BeCdSi2As4 (space group I-4, no. 82) was studied in TPSSh, where its calculated smallest direct gap equals 1.796 eV.

Al2BP2As (space group I-4m2, no. 119) (-1.6% biaxial strain parallel to (001)) was studied in HSE06, where its calculated smallest direct gap equals 1.625 eV.

Within PBEsol, CuAu-ordered CuInS2 (space group P-4m2) (-1% biaxial strain in the (001) plane) (remark: doubtful: the gap is so narrow that the bands may be crossed or inverted) is found to have a calculated smallest direct gap of 0.021 eV. Experiment gives unstrained CuInS2 (chalcopyrite, I-42d) a band gap of 1.55 eV.

Within BLYP, Sr4Sb2O (space group I4mm, no. 107) (+2.4% equibiaxial strain in (001), other strain components zero) is found to have a calculated smallest direct gap of 1.311 eV.

Within HSE06, distrontium germanide (space group Fm-3m, no. 225) is found to have a calculated smallest direct gap of 0.781 eV and a hole mass (harmonic mean over directions) of 0.566 m_e.

ordered Sc0.25In0.25Al0.5N (space group P-4m2, no. 115) (+2.4% equibiaxial strain in (100), other strain components zero) was studied in DSH, where its calculated smallest direct gap equals 3.118 eV.

Within GLLB-SC, Cs2RbRhCl6 (space group Fm-3m, no. 225) is found to have a calculated smallest direct gap of 3.395 eV.

Within DD-RSH-CAM, CsBi2F7 (space group Cmmm, no. 65) (uniaxial ε_[001] = +1.5%, ε⊥ = 0) is found to have a calculated smallest direct gap of 7.126 eV.

ordered In0.25Al0.75As0.25Sb0.75 (space group Cm, no. 8) was studied in GW (G₀W₀@HSE06), where its calculated smallest direct gap equals 1.291 eV.

Within HSE06, ordered Mg0.25Zn0.75S0.25Te0.75 (space group R3m, no. 160) (cell parameters taken from CdZn3STe3) is found to have a calculated smallest direct gap of 2.057 eV.

Within HSE06, ordered Mg0.2Cd0.4Hg0.4Se (space group I-4m2, no. 119) ([110] axis strained uniaxially by -2.4%) is found to have a calculated smallest direct gap of 0.878 eV, an energy relative to the unstrained cell of 1.352 meV/atom and a uniaxial stress, positive in tension of -0.607 GPa.

Within PBEsol, Li2Ta2SeS3 (space group P3m1) is found to have a calculated smallest direct gap of 1.436 eV.

Within r²SCAN, Cs2LiAgThO4 (space group Cm, no. 8) (cell parameters taken from Rb2LiAgThO4) is found to have a calculated smallest direct gap of 3.385 eV.

θ-alumina (space group C2/m, no. 12) ([010] axis strained uniaxially by -1%) was studied in r2SCAN+rVV10, where its calculated smallest direct gap equals 5.923 eV. When unstrained Al2O3 (α (sapphire), R-3c) is measured, the band gap is 8.8 eV.

IrSbP (space group P2_1/c, no. 14) (+3% biaxial strain parallel to (001)) was studied in HSE06, where its calculated smallest direct gap equals 1.295 eV.

ordered InGa0.5Al0.5Sb0.5As2.5 (space group Cm, no. 8) (uniaxial ε_[001] = +4.5%, ε⊥ = 0) was studied in r²SCAN, where its calculated smallest direct gap equals 0.871 eV.

silica (space group C2, no. 5) (-2.4% equibiaxial strain in (010), other strain components zero) was studied in HISS, where its calculated smallest direct gap equals 8.584 eV. In experiments on unstrained SiO2 (P42/mnm), the optical gap is 8.75 eV (single crystal, 290 K, optical absorption threshold).

GaAl2N3 (space group Immm, no. 71) ([010] axis strained uniaxially by -0.8%) was studied in HSE06, where its calculated smallest direct gap equals 4.237 eV. As measured, GaAl2N3 (alloy, P63mc) has a band gap of 4.87 eV (film, optical transmittance and reflectance).

ferroelectric lithium niobate (space group R3c, no. 161) ([0001] axis strained uniaxially by +1.2%) was studied in PBEsol, where its calculated smallest direct gap equals 3.519 eV. Measurements on unstrained LiNbO3 (R3c) find a smallest direct gap of 4.3 eV (single crystal, 298 K, direct transition).

Ga5AlAs2Sb4 (space group P3m1, no. 156) (cell parameters taken from Ga5AlP2Sb4) was studied in HSE06, where its calculated smallest direct gap equals 0.344 eV.

ordered In0.75Ga0.25P0.75As0.25 (space group Cm, no. 8) (+2.4% biaxial strain parallel to (001)) was studied in LDA (remark: doubtful: the gap is so narrow that the bands may be crossed or inverted), where its calculated smallest direct gap equals 0.102 eV.

Within PBEsol, Sc6WO12 (space group R-3, no. 148) is found to have a calculated smallest direct gap of 3.360 eV.

Within HSE06, RbBa2O6At (space group R-3, no. 148) is found to have a calculated smallest direct gap of 3.604 eV and a hole mass (harmonic mean over directions) of 1.918 m_e.

Ag2CuGaF6 (space group C2/m, no. 12) was studied in B1WC, where its calculated smallest direct gap equals 2.663 eV.